First-principles data

C<sub>4</sub>CrNb<sub>3</sub> [Pm-3m]; RPA@PBEsol (remark: doubtful: it includes the strain energy of another functional's geometry); formation enthalpy -0.41 eV per atom
Cu2PS4 [I-42m], +2.4% biaxial strain in the (001) plane; r2SCAN+D3(BJ)-ATM; DOS near E<sub>F</sub> (about ±0.2 eV) 0.912 states/eV per atom; E<sub>strain</sub> 0.818 meV/atom; half-trace of the in-plane stress tensor (compression negative) 0.234 GPa
Cd<sub>6</sub>S<sub>4</sub>SeTe [P3m1]; PBEsol; VRH shear modulus G 15.50 GPa; VRH-averaged elastic modulus E 42.49 GPa; c<sub>11</sub> 76.72 GPa; c<sub>12</sub> 47.61 GPa; c<sub>13</sub> 38.96 GPa; c<sub>33</sub> 87.78 GPa
As<sub>2</sub>GaGeRu<sub>4</sub>Sr<sub>2</sub> [Amm2]; PBEsol (remark: doubtful: it relaxed to a cell whose proportions differ from the given one's by over 8%); longitudinal wave velocity of the polycrystalline aggregate 4.682 km s⁻¹; aggregate shear-wave velocity V<sub>S</sub> 2.719 km s⁻¹; Debye temperature Θ<sub>D</sub> from the average sound velocity 338.3 K
SnNbS3Se [P3m1]; r2SCAN+rVV10; formation enthalpy -0.82 eV per atom
scandium phosphate [P2<sub>1</sub>/c], with the lattice vectors of ScSbO<sub>4</sub>; LDA; calculated energy band gap 2.28 eV; vs measured: unstrained ScPO4 (I41/amd): optical gap = 7.5 eV (powder, exciton peak in VUV luminescence excitation spectrum)
TiZr2V [F-43m]; PBEsol; mean atomic volume 18.4 Å^3/atom
LuTeH [P-6m2]; r²SCAN; formation enthalpy -1.20 eV per atom
Ga<sub>3</sub>InP<sub>2</sub>Sb<sub>2</sub> [Pm]; PBEsol; frequency of the lowest Γ-point optical mode (negative values denote imaginary frequencies) 13.27 cm^-1
Ga<sub>2</sub>S<sub>4</sub>Te [C2/m]; r2SCAN+D3(BJ)-ATM+SOC; formation enthalpy -0.60 eV per atom
CdHgTe<sub>5</sub>Zn<sub>3</sub> [Imm2]; PBEsol; compression modulus 47 GPa
tetragonal Cu2GaBSe4 [No. 82]; PBEsol; c<sub>33</sub> 117.2 GPa; c<sub>44</sub> 50.92 GPa; Voigt-Reuss-Hill Poisson ratio ν<sub>VRH</sub> 0.299; longitudinal wave velocity of the polycrystalline aggregate 4.861 km s⁻¹; aggregate shear-wave velocity V<sub>S</sub> 2.604 km s⁻¹; Debye temperature Θ<sub>D</sub> from the average sound velocity 324.9 K
AuCuIn<sub>2</sub>Te<sub>4</sub> [I-42m]; rev-vdW-DF2; calculated energy band gap 0.00 eV
Al<sub>4</sub>Ta<sub>2</sub>Ti [I4/mmm]; rev-vdW-DF2; formation enthalpy -0.22 eV per atom
triclinic Cu2Al2Te2SeS [No. 1]; HSE06; calculated energy band gap 2.33 eV
AsAuSn [P3m1]; SevenNet-l3i5 (machine-learned potential); mean atomic volume 23.1 Å^3/atom
CsH<sub>2</sub>I<sub>4</sub>Na [I422]; HSE06; electron band mass 0.37 m₀
AlAuSe<sub>2</sub> [I-42d]; PET-MAD-S 1.6 (machine-learned potential); formation enthalpy -0.56 eV per atom
Au<sub>2</sub>PdSn [I-4m2]; TM; formation enthalpy -0.26 eV per atom
Al<sub>3</sub>CuNiPt [P4mm]; r2SCAN-L; formation enthalpy -0.59 eV per atom
BN<sub>3</sub>Ti<sub>4</sub> [R-3m]; PET-OMAD-S (machine-learned potential); frequency of the lowest Γ-point optical mode (negative values denote imaginary frequencies) 169.6 cm^-1
L12 TiPt3 [Pm-3m]; PBEsol; calculated energy band gap 0.00 eV
AlBTa<sub>2</sub> [P6<sub>3</sub>/mmc]; r²SCAN; ab-plane electron-phonon resistivity at room temperature 11.77 μΩ cm; phonon resistivity ρ<sub>ph</sub> parallel to c at room temperature 13.22 μΩ cm; total EPC strength λ 0.201; electron mean free path at room temperature 16.61 nm
tetragonal strontium carbide, (001)-plane biaxial strain: -1.5%; HSE06; calculated smallest valence-to-conduction band gap at the same k-point 3.733 eV; E<sub>strain</sub> 3.313 meV/atom; half-trace of the in-plane stress tensor (compression negative) -1.853 GPa